First-principles data

With DFT (PBEsol), we obtain for Li4AuCuSb2 (11-20) (R3m, no. 160) (9.0 Å thin film) an electron affinity of 3.33 eV. With optB88-vdW, we obtain for a neutral N vacancy (site 1 of 6) in HfZrMoN3 (P3m1) (48-atom cell) a density of states within about 0.4 eV of the Fermi level of 0.425 states/eV per atom. Calculations on In2GaP2As (010) (Imm2, no. 44) (12.3 Å thin film) with DFT-LDA yield an electron affinity of 4.41 eV. With DFT (PBEsol), we obtain for the (100) surface of epsilon-Cu3Sn (Pmmn) (6.4 Å film) (remark: doubtful) a density of states within about 0.2 eV of the Fermi level of 0.392 states/eV per atom. With DFT (PBEsol), we obtain for neutral antisite Ag on the Tc sublattice (AgTc) in AgTcO4 (I41/a, no. 88) (24-atom host supercell, chemical potentials taken from the elemental phases) (remark: doubtful: it includes the strain energy of another functional's geometry) a formation energy of 10.12 eV. Calculations on monoclinic InGaO3 (C2/m) with RPBE yield a calculated smallest direct gap of 1.874 eV. Measurements on it find a band gap of 3.3 eV (β-Ga2O3 type, approximate). Calculations on anti-CdCl2-type Cs2O (11-20) (10.3 Å thin film) with HSE06@PBE yield an electron affinity of 1.25 eV. As measured, Cs2O (R-3m) has an electron affinity of 0.6 eV (approximate). With revPBE, we obtain for FeB-type HfSi (001) (5.2 Å thin film) a density of states within about 0.2 eV of the Fermi level of 0.903 states/eV per atom. With MACE-MPA-0 (machine-learned potential), we obtain for neutral antisite Nb on the Ti sublattice (NbTi) in TiNbN2 (P-6m2, no. 187) (36-atom host supercell, chemical potentials taken from the elemental phases) a formation energy of 1.23 eV. With r2SCAN+D4, we obtain for the (110) surface of rock-salt RbBr (Fm-3m) (12.4 Å film) (remark: doubtful: it includes the strain energy of another functional's geometry) a surface energy of 0.25 J/m2. Calculations on the (001) surface of β-tin Si (I41/amd) (6.6 Å film) with BLYP (remark: doubtful: it includes the strain energy of another functional's geometry) yield a surface energy of 0.49 J/m2. Experimentally, Si (Fd-3m) has a surface energy of 1.24 J/m². With DFT (PBEsol), we obtain for a slab cut parallel to the (11-20) plane of MgAl2Si2 (~8 Å thick, indexed on the ordered crystal's axes) a calculated band gap of 0.00 eV. With DFT (PBEsol), we obtain for Au replacing Co (AuCo) (next to 2 Co, 2 Pt and 6 Si) in Co2PtPdSi4 (Pm, no. 6) (1/8 substitution) a density of states within about 0.4 eV of the Fermi level of 0.269 states/eV per atom. With HSE06@PBE, we obtain for a (0001) film of Si3N4 (about 7 Å thick, with P for the outermost N) an electron affinity of 3.90 eV. With DFT (PBEsol), we obtain for GaSbP2 (010) (Ima2, no. 46) (9.6 Å thin film) a mean distance to the nearest neighbour of 2.391 Å, a distance between the film's outermost nuclei of 8.701 Å and a shortest distance between two atoms of 2.284 Å. Calculations on Sr substituting for Ba in tetragonal BaO2 (I4/mmm) (1 in 8) with DFT (PBE) yield a lattice constant a of 3.804 Å, a lattice constant c of 6.912 Å, a mean distance from the doped site to its 10 nearest neighbours of 2.716 Å and a change in volume per atom of -1.698 %. Calculations on a neutral P vacancy (site 4 of 6) in Ga2AlP3 (P3m1) (36-atom cell) with HSE03 (remark: doubtful) yield a net spin moment of the cell of 1 μB. Calculations on Ge replacing B (GeB) (site 2 of 2) in Al2BAs3 (P3m1, no. 156) (1/6 substitution) with PBE+D3 (remark: doubtful: it includes the strain energy of another functional's geometry) yield a substitution energy of -1.28 eV. With PET-OMat-S (machine-learned potential), we obtain for CoPd2Ni2 (I4mm, no. 107) (remark: without LO-TO splitting) a highest zone-center phonon of 253 cm-1. With MACE-MPA-0 (machine-learned potential), we obtain for O replacing N (ON) in InN (1/18 substitution) a substitution energy of -2.74 eV. Calculations on Hf3TiC2N2 (P4mm, no. 99) with DFT (PBE) yield a lattice constant a of 3.217 Å and a lattice constant c of 9.055 Å. With MACE-MPA-0+D3(BJ) (machine-learned potential), we obtain for TiO2(B) (C2/m, no. 12) a volume of 12.1 Å³/atom. In the lab, TiO2 (P42/mnm) shows a volume of 10.41 Å³/atom (diffraction). With MS2, we obtain for a neutral Sr-site vacancy (VSr) in BaSr2Ti3O9 (P-3m1, no. 164) (30-atom host supercell, chemical potentials taken from the elemental phases) (remark: doubtful: it includes the strain energy of another functional's geometry) a formation energy of 9.30 eV. Calculations on Sb replacing Se (SbSe) in In2Fe2CSe (P4mm, no. 99) (1/4 substitution) with DFT (PBEsol) yield a substitution energy of 0.55 eV. With DFT (PBE), we obtain for Ni2GeSi (P21/m, no. 11) a lattice constant a of 5.253 Å, a lattice constant b of 3.436 Å, a lattice constant c of 5.753 Å, a density of 6.977 g/cm³, a mean distance to the nearest neighbour of 2.316 Å and a β of the conventional cell of 90.03 °. Calculations on a neutral N vacancy (next to 4 Ga) in InGa3N2As2 (Amm2) (32-atom cell, from the pure elements) with DFT (PBE) (remark: doubtful: it includes the strain energy of another functional's geometry) yield a formation energy of 0.49 eV. With DFT (PBEsol), we obtain for a neutral O vacancy (4-fold site) in monoclinic HfO2 (P21/c) (24-atom cell) a mean outward shift of the defect site's first shell of neighbours of -0.003 Å and a largest shift of a host atom of 0.048 Å. Calculations on L12 HfAl3 (111) (7.0 Å thin film) with PET-OMAD-S (machine-learned potential) yield a surface energy of 1.25 J/m2. With DFT-LDA, we obtain for InAlAs2 (11-20) (P3m1, no. 156) (6.2 Å thin film) a surface energy of 0.71 J/m2. Calculations on neutral antisite As on the In sublattice (AsIn) (next to 3 As and 1 Sb) in In2Ga2SbAs3 (R3m, no. 160) (32-atom host supercell, chemical potentials taken from the elemental phases) with r2SCAN+SOC (remark: doubtful: it includes the strain energy of another functional's geometry) yield a formation energy of 1.92 eV. With PBEsol0, we obtain for Mg2ZnO3 (Immm, no. 71) a calculated smallest direct gap of 5.639 eV. Calculations on W2GeSi3 (Aem2) with MACE-MPA-0 (machine-learned potential) yield a formation energy of -0.24 eV/atom.